Computed values

HoAl<sub>3</sub>C<sub>3</sub> (space group P6<sub>3</sub>/mmc) by DFT (r2SCAN) (remark: In frozen waves, with the same functional and other k-points, the mode nearest to the one at 13i cm⁻¹ lies at 5, so that frequency is doubtful) → highest mode slope 7.0 cm-1/GPa, highest mode Gruneisen parameter 1.39, least Gruneisen parameter of modes from 50 cm-1 0.86, bulk modulus 170 GPa
Li<sub>8</sub>GeO<sub>6</sub> (space group P6<sub>3</sub>cm) by DFT (r2SCAN) → highest mode slope 6.0 cm-1/GPa, highest mode Gruneisen parameter 0.62, least Gruneisen parameter of modes from 50 cm-1 0.2, bulk modulus 81 GPa
NiCaP2O7 (space group P-1) by r2SCAN+U → highest mode slope 6.0 cm-1/GPa, highest mode Gruneisen parameter 0.41, bulk modulus 81 GPa
Sc<sub>3</sub>Se<sub>2</sub>S<sub>2</sub> (space group C2/m) by DFT (r2SCAN) → highest mode slope 7.3 cm-1/GPa, highest mode Gruneisen parameter 1.55, least Gruneisen parameter of modes from 50 cm-1 0.7, bulk modulus 67 GPa
Bi2GeO5 (space group Cmc21) by DFT (r2SCAN) → highest mode slope -0.8 cm-1/GPa, highest mode Gruneisen parameter -0.07, least Gruneisen parameter of modes from 50 cm-1 -0.8, bulk modulus 66 GPa
KH<sub>2</sub>PO<sub>3</sub>S (space group Cm) by DFT (r2SCAN) → highest mode slope -73.0 cm-1/GPa, highest mode Gruneisen parameter -0.67, least Gruneisen parameter of modes from 50 cm-1 -0.89, bulk modulus 25 GPa
InTeI (space group P2<sub>1</sub>/c) by r2SCAN+rVV10 → highest mode slope 3.9 cm-1/GPa, highest mode Gruneisen parameter 0.27, least Gruneisen parameter of modes from 50 cm-1 0.03, bulk modulus 13 GPa
Pd2Te3 (space group P-3m1) by r2SCAN+rVV10 → highest mode slope 2.5 cm-1/GPa, highest mode Gruneisen parameter 1.05, least Gruneisen parameter of modes from 50 cm-1 0.8, bulk modulus 73 GPa
ordered In<sub>0.25</sub>Ga<sub>0.75</sub>N (space group Cm) by DFT (r2SCAN) → highest mode slope 4.6 cm-1/GPa, highest mode Gruneisen parameter 1.19, least Gruneisen parameter of modes from 50 cm-1 -0.9, bulk modulus 178 GPa
Sr4PtO6 (space group R-3c) by DFT (r2SCAN) → highest mode slope 5.1 cm-1/GPa, highest mode Gruneisen parameter 0.94, least Gruneisen parameter of modes from 50 cm-1 0.7, bulk modulus 105 GPa
Ni5Si (space group Cmmm) by DFT (r2SCAN) → highest mode slope 2.9 cm-1/GPa, highest mode Gruneisen parameter 1.98, least Gruneisen parameter of modes from 50 cm-1 1.81, bulk modulus 227 GPa
LaAgSb<sub>2</sub> (space group P4/nmm) by r2SCAN+rVV10 → highest mode slope 4.6 cm-1/GPa, highest mode Gruneisen parameter 2.00, least Gruneisen parameter of modes from 50 cm-1 1.2, bulk modulus 68 GPa [measured: bulk modulus = 74 GPa (powder, synchrotron XRD in a diamond anvil cell)]
wurtzite BP (space group P63mc) by DFT (r2SCAN) → highest mode slope 4.8 cm-1/GPa, highest mode Gruneisen parameter 0.99, least Gruneisen parameter of modes from 50 cm-1 -0.19, bulk modulus 170 GPa [measured: BP (zinc blende, F-43m): bulk modulus = 173 GPa (elastic measurements)]
Cr2N (space group P-31m) by DFT (r2SCAN) (remark: In frozen waves, with the same functional and other k-points, the mode nearest to the one at 238 cm⁻¹ lies at 228, so that frequency is doubtful) → highest mode slope 5.1 cm-1/GPa, highest mode Gruneisen parameter 1.49, least Gruneisen parameter of modes from 50 cm-1 0.45, bulk modulus 178 GPa [measured: bulk modulus = 275 GPa (powder, synchrotron X-ray diffraction in a diamond anvil cell)]
BiCr<sub>3</sub>(BO<sub>3</sub>)<sub>4</sub> (space group R32) by r2SCAN+U → highest mode slope 5.0 cm-1/GPa, highest mode Gruneisen parameter 0.69, least Gruneisen parameter of modes from 50 cm-1 -8.3, bulk modulus 179 GPa
Ti<sub>4</sub>P<sub>3</sub> (space group I-43d) by DFT (r2SCAN) → highest mode slope 3.9 cm-1/GPa, highest mode Gruneisen parameter 1.51, least Gruneisen parameter of modes from 50 cm-1 0.7, bulk modulus 158 GPa
Ba3Pt4Al4 (space group Cmcm) by DFT (r2SCAN) → highest mode slope 8.3 cm-1/GPa, highest mode Gruneisen parameter 1.56, least Gruneisen parameter of modes from 50 cm-1 -0.4, bulk modulus 65 GPa
hexagonal YSi<sub>2</sub> by DFT (r2SCAN) → highest mode slope 9.2 cm-1/GPa, highest mode Gruneisen parameter 1.99, least Gruneisen parameter of modes from 50 cm-1 1.63, bulk modulus 90 GPa
BaGa<sub>2</sub>Se<sub>4</sub> (space group Cccm) by r2SCAN+rVV10 → highest mode slope 4.4 cm-1/GPa, highest mode Gruneisen parameter 0.48, least Gruneisen parameter of modes from 50 cm-1 -0.3, bulk modulus 32 GPa
Ga(NH3)F3 (space group Aem2) by r2SCAN+rVV10 → highest mode slope 2.2 cm-1/GPa, highest mode Gruneisen parameter 0.03, least Gruneisen parameter of modes from 50 cm-1 -0.2, bulk modulus 54 GPa
Zr<sub>3</sub>SiO<sub>8</sub> (space group I-42m) by DFT (r2SCAN) → highest mode slope 3.6 cm-1/GPa, highest mode Gruneisen parameter 0.96, least Gruneisen parameter of modes from 50 cm-1 0.15, bulk modulus 227 GPa
Pb<sub>3</sub>Mn<sub>5</sub>V<sub>2</sub>O<sub>16</sub> (space group P-3m1) by r2SCAN+U → highest mode slope 2.0 cm-1/GPa, highest mode Gruneisen parameter 0.28, least Gruneisen parameter of modes from 50 cm-1 -0.29, bulk modulus 125 GPa
nisbite (NiSb<sub>2</sub>) by DFT (r2SCAN) → highest mode slope 5.1 cm-1/GPa, highest mode Gruneisen parameter 2.03, least Gruneisen parameter of modes from 50 cm-1 0.6, bulk modulus 96 GPa
La<sub>2</sub>Rh<sub>3</sub>Si<sub>5</sub> (space group Ibam) by DFT (r2SCAN) → highest mode slope 5.8 cm-1/GPa, highest mode Gruneisen parameter 2.22, least Gruneisen parameter of modes from 50 cm-1 -2.0, bulk modulus 142 GPa
AgCuHgGeS<sub>4</sub> (space group I-4) by DFT (r2SCAN) → highest mode slope 7.7 cm-1/GPa, highest mode Gruneisen parameter 1.45, least Gruneisen parameter of modes from 50 cm-1 0.3, bulk modulus 69 GPa
barium tetragermanate-type BaSi<sub>4</sub>O<sub>9</sub> (space group P321) by DFT (r2SCAN) → highest mode slope 3.7 cm-1/GPa, highest mode Gruneisen parameter 0.42, least Gruneisen parameter of modes from 50 cm-1 -1.4, bulk modulus 121 GPa
Heusler Au<sub>2</sub>ZrIn by DFT (r2SCAN) → highest mode slope 2.8 cm-1/GPa, highest mode Gruneisen parameter 2.90, least Gruneisen parameter of modes from 50 cm-1 2.6, bulk modulus 138 GPa
Y<sub>7</sub>ScO<sub>12</sub> (space group C2/c) by DFT (r2SCAN) → highest mode slope 5.5 cm-1/GPa, highest mode Gruneisen parameter 1.39, least Gruneisen parameter of modes from 50 cm-1 -0.7, bulk modulus 151 GPa
MgCd<sub>2</sub>O<sub>3</sub> (space group Cc) by DFT (r2SCAN) → highest mode slope 9.6 cm-1/GPa, highest mode Gruneisen parameter 2.03, least Gruneisen parameter of modes from 50 cm-1 -2.8, bulk modulus 112 GPa
rock-salt BaO (space group Fm-3m) by DFT (r2SCAN) → highest mode slope 7.9 cm-1/GPa, highest mode Gruneisen parameter 5.80, least Gruneisen parameter of modes from 50 cm-1 5.8, bulk modulus 76 GPa [measured: bulk modulus = 74.06 GPa (298 K, isothermal)]
MnGa<sub>2</sub>Se<sub>4</sub> (space group I-42m) by DFT (r2SCAN) → highest mode slope 3.6 cm-1/GPa, highest mode Gruneisen parameter 0.54, least Gruneisen parameter of modes from 50 cm-1 -0.5, bulk modulus 41 GPa [measured: MnGa2Se4 (low-pressure tetragonal phase, I-4): bulk modulus = 44 GPa (high-pressure X-ray diffraction)]
ScCo<sub>2</sub> (space group Fd-3m) by DFT (r2SCAN) → highest mode slope 5.0 cm-1/GPa, highest mode Gruneisen parameter 2.20, least Gruneisen parameter of modes from 50 cm-1 0.39, bulk modulus 140 GPa